| formula | space group | system | experiment | theory | remark | result |
|---|---|---|---|---|---|---|
| cubic perovskite potassium trifluoromagnesate | - | - | - | r2SCAN+rVV10 | - | formation energy -3.62 eV/atom |
| KBaPSe$_{4}$ | Pnma, orthorhombic | - | - | DFT-HSE06 | - | calculated smallest direct gap 2.05 eV |
| ordered Ga$_{0.75}$Al$_{0.25}$N | Pm, monoclinic | - | - | HSE06+D3 | - | volume 10.9 Å³/atom |
| RbAlO2 | Fd-3m | - | - | DFT-r2SCAN | - | volumetric mass density 3.71 g/cm³; E$_{hull}$ (compound itself excluded from the hull) 21 meV/atom; cohesive energy (E$_{coh}$) 5.27 eV/atom |
| LiNi$_{3}$Ga$_{4}$ intermetallic | Im$\bar{3}$m, cubic | (110) surface plane, sites: 2 | - | RPA, on RPBE's structures | - | adsorption energy of CO in the random phase approximation -0.61 eV |
| V$_{6}$AuAl intermetallic | Pm$\bar{3}$, cubic | (312) surface plane | - | DFT-r2SCAN | - | surface energy per unit area 2.42 J m-2 |
| thallium tetrachloroaurate | C2/c, monoclinic | - | volume = 28.26 Å³/atom (diffraction) | r2SCAN+rVV10 | - | volume 27.1 Å³/atom |
| Zr4Pd2N | Fd-3m | - | - | DFT-r2SCAN | - | volumetric mass density 8.07 g/cm³; E$_{hull}$ (compound itself excluded from the hull) 0 meV/atom; cohesive energy (E$_{coh}$) 6.11 eV/atom; electronic density of states at the Fermi level N(E$_{F}$) 0.65 per eV per atom |
| barium praseodymium palladium oxide (BaPr$_{2}$PdO$_{5}$) | P4/mbm, tetragonal | - | - | DFT-r2SCAN | - | volumetric mass density 7.30 g/cm³; E$_{hull}$ (compound itself excluded from the hull) -36 meV/atom |
| yttrium copper telluride (Y$_{4}$CuTe$_{3}$) | Cmmm, orthorhombic | neutral Cu vacancy, Cu-rich limit | - | DFT-r2SCAN | - | formation enthalpy 0.74 eV |
| calcium copper antimonide (CaCuSb) | P6$_{3}$/mmc, hexagonal | - | - | r2SCAN+rVV10 | - | K$_{0}$ 60 GPa |
| Li$_{2}$PdSn intermetallic | F$\bar{4}$3m, cubic | - | - | r2SCAN+rVV10 | - | volumetric mass density 6.32 g/cm³; E$_{hull}$ (compound itself excluded from the hull) -25 meV/atom; cohesive energy (E$_{coh}$) 3.37 eV/atom; electronic density of states at the Fermi level N(E$_{F}$) 0.33 per eV per atom |
| Ni6Zn3In | P21/m | - | - | r2SCAN+rVV10 | - | formation energy -0.16 eV/atom |
| 3R-moly disulfide | R3m, rhombohedral | - | - | HSE06+D3 | - | total magnetic moment per atom 0.00 μB/atom |
| CeCuGeH(01$\bar{1}$2) | P$\bar{3}$m1, trigonal | - | - | RPBE | on (01−12), next to Ce and Ge | E$_{a}$(H$_{2}$(g) dissociative adsorption, RPBE) 0.399 eV; DFT-RPBE transition state energy for dissociative chemisorption of H$_{2}$ 0.40 eV; RPBE energy of H$_{2}$ fragments coadsorbed on neighboring sites 0.12 eV |
| lithium gadolinium double molybdate(100) | P2/c, monoclinic | - | - | DFT-r2SCAN | - | IP 7.52 eV |
| ordered In$_{0.25}$Ga$_{1.75}$O$_{3}$(110) | P$\bar{1}$, triclinic | - | - | DFT-r2SCAN | - | surface energy per unit area 0.61 J m-2 |
| chalcopyrite AISe | - | - | bulk modulus = 42 GPa (chalcopyrite) | DFT-r2SCAN | - | K$_{0}$ 51 GPa |
| yttrium platinum silicide (YPt$_{2}$Si$_{2}$) | P4/nmm, tetragonal | - | - | r2SCAN+rVV10 | - | total magnetic moment per atom 0.00 μB/atom |
| La2RhZn | P21/m | - | - | DFT-r2SCAN | - | calculated VBM–CBM gap 0.00 eV |
| titanium zinc oxide (Ti$_{3}$Zn$_{2}$O) | P4$_{1}$32, cubic | - | - | DFT-PBEsol | - | formation energy -1.13 eV/atom |
| hafnium gallium germanide (HfGaGe) | Cmcm, orthorhombic | (151) surface plane | - | r2SCAN+rVV10 | - | surface energy per unit area 1.55 J m-2 |
| cerium dodecaboride | Fm$\bar{3}$m, cubic | - | - | DFT-r2SCAN | - | G 217 GPa; tensile modulus 493 GPa |
| AgPtAsS$_{2}$ | Cmc2$_{1}$, orthorhombic | - | - | DFT-r2SCAN | - | volumetric mass density 7.57 g/cm³; E$_{hull}$ (compound itself excluded from the hull) -7 meV/atom; cohesive energy (E$_{coh}$) 3.84 eV/atom |